Compound & Symmetry & Case & Functional & Calculated E_gap [eV] & lab value \\
\hline
LuPd3 & Pm-3m & (111) surface, 9.3 Å film & DFT-PBE & 0.0 & bulk LuPd3 (Pm-3m): band gap 0 eV (a metal, no gap) \\
(100) Sc2S2Se surface & I-4m2, tetragonal & 7.5-Å-thick slab & PBE0 & 2.0 & - \\
(110) BiPdHf surface & I4mm, tetragonal & 14.3-Å-thick slab & DFT-PBEsol & 0.0 & - \\
beta-Si3N4 & P63/m & (0001) surface, 4.4 Å film & DFT-PBEsol & 1.2 & bulk Si3N4 (amorphous): band gap 5.0 eV (298 K) \\
orthorhombic tridymite (silica) & C2221, orthorhombic & - & WC & 6.2 & SiO2 (amorphous, fused silica): band gap 8.9 eV \\
Ga4In2PSb4As & Pm, monoclinic & - & DFT-PBE & 0.0 & - \\
TiMo & Cmmm & (100) surface, 6.3 Å film & optB86b-vdW & 0.0 & - \\
PtInGa & F-43m & (110) surface, 6.5 Å film & revPBE & 0.0 & - \\
MgY2Ge2 & P4/mbm & - & PW91 & 0.0 & - \\
MoWSe2Te2 & Cm, monoclinic & two-dimensional crystal, thickness of 2 layers & HSE06@PBE & 1.5 & - \\
Bi2Pd & I4/mmm & sheet, 4 layers & PBE+D3(BJ) & 0.0 & bulk Bi2Pd (I4/mmm): band gap 0 eV (a metal, no gap) \\
BiSbN2F2 & C2/c, monoclinic & - & B3LYP & 3.2 & - \\
SnGeO4 & P-421m & (001) surface, 12.2 Å film & DFT-HSE06 & 1.7 & - \\
GaAlIn2Sb4 & I-42m, tetragonal & - & DFT-r2SCAN & 0.6 & - \\
(11-20) Ca2SeTe surface & R3m, rhombohedral & 4.7-Å-thick slab & HSE06@PBE & 3.3 & - \\
(010) ZrHfSe4 surface & P21/m, monoclinic & 4.0-Å-thick slab & HSE06@PBE & 2.7 & - \\
(100) SiGe surface & Pmma, orthorhombic & H-passivated thin film, t = 11.9 Å & HSE06@PBE & 1.6 & Si0.5Ge0.5 (alloy, amorphous): optical gap 1.45 eV (film, hydrogenated a-Si,Ge:H, about 50 at.% Ge, glow discharge, Tauc plot) \\
Bi3Fe4V4Sb & P-43m, cubic & - & DFT-r2SCAN & 0.6 & - \\
(100) NbTaMgO6 surface & P-421m, tetragonal & 4.7-Å-thick slab & DFT-PBEsol & 3.0 & - \\
CeB6 (cerium hexaboride) & Pm-3m, cubic & (111) slab, 4.7-Å-thick slab & DFT (LDA) & 0.0 & - \\
MgSiN2 & P3m1 & (11-20) surface, 6.2 Å film & HSE06@PBE & 3.2 & bulk MgSiN2 (wurtzite-type superstructure, orthorhombic, Pna21): band gap 5.6 eV (powder, X-ray absorption and emission spectroscopy) \\
Ba2Sr2HfZr3O12 & P4mm & - & HSE06@PBE & 5.2 & - \\
RuIr & P-6m2 & - & DFT (LDA) & 0.0 & - \\
(11-20) GaInAsP surface & P3m1, trigonal & 8.3-Å-thick slab & PBE0@PBE & 2.6 & - \\